Calculated properties

Q: What does HISS+SOC give for the (010) face of Rb2CdSbH (space group P21/m) (t_film = 9.4 Å)?
A: The theoretical minimum direct energy gap is 1.774 eV.

Task: estimate the BEEF-vdW result for the (100) surface of Sc2InN3 (space group Pmmn) (9.6 Å film).
Answer: theoretical minimum direct energy gap 0.296 eV

Task: estimate the rev-vdW-DF2 result for TlBr (space group Cmcm).
Answer: theoretical minimum direct energy gap 2.000 eV
In the lab, TlBr (Pm-3m) shows a smallest direct gap of 3.05 eV (optical).

Task: estimate the HSE06 result for Hg2SiS4 (space group I-42m).
Answer: theoretical minimum direct energy gap 2.387 eV

Q: What does HSE06+D3 give for a sheet of Hf2S3Se (space group Pm) (2L)?
A: The theoretical minimum direct energy gap is 1.661 eV and the hole effective mass m_h* harmonically averaged over directions is 0.241 m_0.

Task: estimate the LDA result for the (100) surface of Ag3AsS4 (space group I-42m) (8.4 Å film).
Answer: theoretical minimum direct energy gap 1.084 eV

Task: estimate the PBEsol result for the (010) face of Pb4SSeTe2 (space group Cm) (t_film = 6.6 Å).
Answer: theoretical minimum direct energy gap 0.614 eV

Task: estimate the HSE06 result for the (11-20) surface of CaHgBr2 (space group R-3m) (6.2 Å film).
Answer: theoretical minimum direct energy gap 4.100 eV

Q: What does HSE12 give for a (010) film of BeHg4Te5 (about 9 Å thick (on the ordered crystal's own axes), with S for the outermost Te)?
A: The theoretical minimum direct energy gap is 1.491 eV.

Q: What does HISS give for Ac2S2Te (space group P-3m1)?
A: The theoretical minimum direct energy gap is 3.658 eV.

Task: estimate the HISS result for the (11-20) surface of LaScO3 (space group P-6m2) (14.8 Å film).
Answer: theoretical minimum direct energy gap 3.074 eV
In experiments on bulk LaScO3 (Pnma), the band gap is 6.0 eV (onset of optical conductivity).

Task: estimate the HSE06 result for the (110) face of SrH4N2 (space group I41/amd) (t_film = 7.7 Å).
Answer: theoretical minimum direct energy gap 3.756 eV

Task: estimate the PBEsol result for the (001) face of Ca3InN3 (space group Cmcm) (t_film = 7.5 Å).
Answer: theoretical minimum direct energy gap 0.410 eV

Q: What does HSEsol give for a sheet of PbB2O3F2 (space group P31m) (1 layer)?
A: The theoretical minimum direct energy gap is 5.511 eV.

Q: What does r2SCAN give for the (010) face of Cu2SnS3 (space group Fdd2) (t_film = 17.1 Å)?
A: The theoretical minimum direct energy gap is 0.175 eV.

Q: What does HLE17 give for the (010) face of orthorhombic BeSiN2 (t_film = 5.7 Å)?
A: The theoretical minimum direct energy gap is 4.750 eV.

Q: What does r2SCAN+D3(BJ) give for the (100) surface of Cs3AuGe4 (space group Pmmn) (7.1 Å film)?
A: The theoretical minimum direct energy gap is 1.108 eV.

Task: estimate the HSE06+D3 result for a sheet of Zr2S3Se (space group Pmn21) (layer count 1).
Answer: theoretical minimum direct energy gap 1.689 eV

Task: estimate the HSE12s result for the (110) surface of half-Heusler ZrIrAs (space group F-43m) (4.3 Å film).
Answer: theoretical minimum direct energy gap 0.484 eV

Q: What does GW (G0W0@PBEsol) give for a sheet of Bi2Se2Te (space group R3m) (2L)?
A: The theoretical minimum direct energy gap is 0.816 eV.
As measured, bulk Bi2Se2Te (alloy, R-3m) has a band gap of 0.25 eV (ARPES at 10-80 K).

Task: estimate the optB88-vdW result for the (010) surface of GaAlNSb (space group Cc) (11.2 Å film).
Answer: theoretical minimum direct energy gap 0.616 eV

Task: estimate the HSE06 result for MgCuAs (space group P63mc).
Answer: theoretical minimum direct energy gap 0.354 eV and hole effective mass m_h* harmonically averaged over directions 0.163 m_0

Q: What does HSE06 give for the (11-20) face of HgGe2S2 (space group R-3m) (t_film = 5.4 Å)?
A: The theoretical minimum direct energy gap is 1.731 eV.

Task: estimate the HSE06 result for Ge2SnF8 (space group C2/m).
Answer: theoretical minimum direct energy gap 4.787 eV and hole effective mass m_h* harmonically averaged over directions 1.851 m_0